r²SCAN gives AuIn2 (space group Fm-3m) (+1.6% uniaxial strain along [111]) (remark: without LO-TO splitting) a highest zone-center phonon of 118 cm-1.
mBJ predicts that In3GaAsPSb2 (space group Cm) has a calculated band gap of 0.19 eV.
MACE-MPA-0 (machine-learned potential) gives WO3 (space group P-421m) (+1.5% biaxial strain in the (001) plane) (remark: doubtful) a volume of 14.8 Å³/atom. Experiment gives unstrained WO3 (P21/c) a volume of 13.24 Å³/atom (diffraction).
PBEsol predicts that Re3Si4 (space group I4/mmm) has a lowest optical phonon at the zone centre (negative if imaginary) of 72.56 cm⁻¹.
PBEsol predicts that Sc2LaCu (space group P4mm) has a bulk modulus of 55 GPa.
PBEsol gives orthorhombic B$_{3}$N$_{2}$P (space group #44) (+2.4% biaxial strain in the (100) plane) a calculated smallest direct gap of 0.253 eV.
r²SCAN predicts that Cr2MoVN4 (space group P3m1) (remark: without LO-TO splitting) has a highest zone-center phonon of 634 cm-1.
vdW-DF-cx gives monoclinic ScRbGeBr$_{2}$Cl$_{4}$ (space group #5) (remark: doubtful) an electron effective mass of 6.12 m_e.
WC gives GaAl2As3 (space group Immm) a density of states within about 0.2 eV of the Fermi level of 0.477 states/eV per atom.
HSE06+D3(BJ) predicts that triclinic PCl$_{3}$ (space group #2) has a calculated smallest direct gap of 4.793 eV, a shear modulus (Hill average) of 3.60 GPa, a Young's modulus (Hill average) of 9.14 GPa and a Poisson's ratio (Hill average) of 0.268.
HSE06 gives tetragonal Ga$_{2}$ZnRu$_{3}$ (space group #123) a bulk modulus of 213 GPa.
HSE06 gives tetragonal Nb$_{3}$B$_{2}$ (space group #127) a calculated band gap of 0.00 eV. Experimentally, it has a band gap of 0 eV (metallic, no gap).
EAM (force field) gives Ti4Pd (space group I4/mmm) (remark: doubtful: it relaxed to a cell whose proportions differ from the given one's by over 8%) a volume of 17.4 Å³/atom.
PET-OMat-S (machine-learned potential) predicts that tetragonal AlNi$_{4}$Rh$_{2}$Ge$_{5}$ (space group #139) has a bulk modulus of 147 GPa.
HSE06 predicts that InGa3P4 (space group Pm) (at 3 GPa) has a calculated band gap of 1.94 eV.
PET-OMAD-S (machine-learned potential) predicts that MgAgZn2Se4 (space group I-42m) (remark: without LO-TO splitting) has a highest zone-center phonon of 289 cm-1.
EAM (force field) gives tetragonal Ag$_{4}$PtPd$_{4}$ (space group #139) a lowest optical phonon at the zone centre (negative if imaginary) of 91.66 cm⁻¹.
SevenNet-l3i5 (machine-learned potential) gives rhombohedral ZnCdMg$_{2}$Se$_{4}$ (space group #160) (remark: without LO-TO splitting) a highest zone-center phonon of 297 cm-1.
HSE06 gives tetragonal In$_{6}$TiHfSc$_{4}$ (space group #139) (+2.25% biaxial strain in the (001) plane) (remark: doubtful) a volume of 22.3 Å³/atom.
MACE-MPA-0 (machine-learned potential) gives monoclinic BiPb$_{2}$Be$_{2}$Sb$_{3}$ (space group #5) a shear modulus (Hill average) of 15.60 GPa, a Young's modulus (Hill average) of 42.29 GPa, a Poisson's ratio (Hill average) of 0.356, a longitudinal speed of sound in a polycrystal of 3.168 km/s, a transverse speed of sound in a polycrystal of 1.499 km/s and an elastic Debye temperature of 161.4 K.
r²SCAN+rVV10 predicts that PtSeS (space group P2/m) has a lattice constant a of 6.261 Å, a lattice constant b of 3.617 Å, a lattice constant c of 11.15 Å, a density of 8.189 g/cm³, a mean distance to the nearest neighbour of 2.424 Å and a β of the conventional cell of 100.4 °.
r²SCANh gives monoclinic InAcSe$_{2}$ (space group #11) (on the lattice of AcInTe2) a calculated smallest direct gap of 2.254 eV.
r²SCAN predicts that Mg4SSe3 (space group Pm-3m) (-0.8% uniaxial strain along [110]) has a calculated band gap of 2.54 eV.
r²SCAN predicts that Ba2SrCaO4 (space group P2/m) has a volume of 18.3 Å³/atom.
PBEsol gives orthorhombic AlNb$_{5}$ (space group #65) a density of states within about 0.2 eV of the Fermi level of 0.882 states/eV per atom, a shear modulus (Hill average) of 52.50 GPa, a Young's modulus (Hill average) of 142.9 GPa, a Poisson's ratio (Hill average) of 0.361, a longitudinal speed of sound in a polycrystal of 5.530 km/s and a transverse speed of sound in a polycrystal of 2.577 km/s.
HSEsol gives tetragonal AlPt$_{2}$CdBa (space group #119) (on the lattice of BaCdPt2In) a calculated band gap of 0.00 eV.
r²SCAN gives Sn2Bi2Te5 (space group Cm) a volume of 35.5 Å³/atom.
PBEsol predicts that tetragonal MoTi$_{2}$Mg (space group #123) has an elastic constant C13 of 66.09 GPa, an elastic constant C33 of 95.24 GPa, an elastic constant C44 of 24.06 GPa, a Drude plasma energy (mean over directions) of 3.520 eV, a Drude plasma energy (in the basal plane) of 3.625 eV and a resistivity times mean free path, ρλ (mean over directions) of 12.83 10⁻¹⁶ Ω m².
r²SCAN+D3(BJ) predicts that Ba2OsBiO6 (space group R-3) (remark: not the ground state) has a magnetic moment of 0.30 μB/atom.
r²SCAN gives rhombohedral PtHf$_{3}$S$_{7}$Te (space group #160) a density of 6.405 g/cm³, a mean distance to the nearest neighbour of 2.502 Å, a lattice constant a of 7.498 Å, a lattice constant c of 17.29 Å and a mean distance from the Hf site to its 6 nearest neighbours of 2.604 Å.
HSE06 predicts that trigonal K$_{4}$Se$_{3}$S (space group #156) has a lowest optical phonon at the zone centre (negative if imaginary) of 41.30 cm⁻¹.
r²SCAN predicts that FeRh2Pb (space group I4/mmm) has a lattice constant a of 4.177 Å, a lattice constant c of 7.178 Å, a density of 12.43 g/cm³, a mean distance to the nearest neighbour of 2.753 Å and a mean distance from Pb to its 12 nearest neighbours of 2.820 Å.